Simulation summary

## D03 triiron aluminide
HSEsol results
lattice parameter a: 5.820 Å
measured: a = 5.792 Å (BiF3 type (D03))

## B33 ZrPd
HSE06+D3 results
lattice parameter a: 3.244 Å
b lattice parameter: 10.270 Å
unit cell dimension c: 4.318 Å

## C15 ErPt₂
B3LYP results
lattice parameter a: 7.702 Å
measured: a = 7.575 Å (diffraction)

## B1 lanthanum nitride
DFT-r2SCAN results
lattice parameter a: 5.305 Å
measured: a = 5.295 Å (NaCl type)

## L21 Ni₂MnIn
DFT-PBEsol results
lattice parameter a: 5.959 Å
measured: a = 6.069 Å (cubic L2_1 austenite, powder, 300 K, XRD)

## half-Heusler DyNiSb
r2SCAN+rVV10 results
lattice parameter a: 6.282 Å
measured: a = 6.308 Å (diffraction)

## Fe₂MnSi in #225
vdW-DF3-opt2 results
lattice parameter a: 5.553 Å
measured: a = 5.663 Å (L21, 298 K)

## BaDy2CuO5 in Pnma
DFT-PBE results
lattice parameter a: 12.233 Å
b lattice parameter: 5.696 Å
unit cell dimension c: 7.236 Å
measured: a = 12.206, b = 5.673, c = 7.136 Å (diffraction, on the paper's own axes)

## n = 2 Ruddlesden–Popper Sr₃Ti₂O₇
vdW-DF-cx results
lattice parameter a: 3.892 Å
unit cell dimension c: 20.283 Å
measured: a = 3.9 Å (Ruddlesden-Popper n=2)

## CsCdInTe₃ in #15
DFT-HSE06 results
lattice parameter a: 12.741 Å
b lattice parameter: 12.741 Å
unit cell dimension c: 24.770 Å
unit-cell angle β: 97.42 deg

## spinel MnCr2S4 in Fd-3m
vdW-DF2 results
lattice parameter a: 10.305 Å
measured: a = 10.11 Å (spinel)

## L21 Ni₂ZrAl
RPBE results
lattice parameter a: 6.175 Å
measured: a = 6.123 Å (Cu2MnAl type)

## monoclinic barium orthotitanate
LAK results
lattice parameter a: 6.224 Å
b lattice parameter: 7.745 Å
unit cell dimension c: 11.983 Å
unit-cell angle β: 117.54 deg

## δ-TiH2 in Fm-3m
HSE06+D3 results
lattice parameter a: 4.306 Å
measured: a = 4.44 Å (fcc, made by self-propagating combustion synthesis, X-ray diffraction)

## Na in Im-3m
r2SCAN+rVV10 results
lattice parameter a: 4.209 Å
measured: a = 4.25 Å

## IrSe₂ (iridium diselenide) in #62
RPBE results
lattice parameter a: 21.425 Å
b lattice parameter: 3.822 Å
unit cell dimension c: 6.062 Å
measured: a = 20.94, b = 3.74, c = 5.93 Å (diffraction, on the paper's own axes)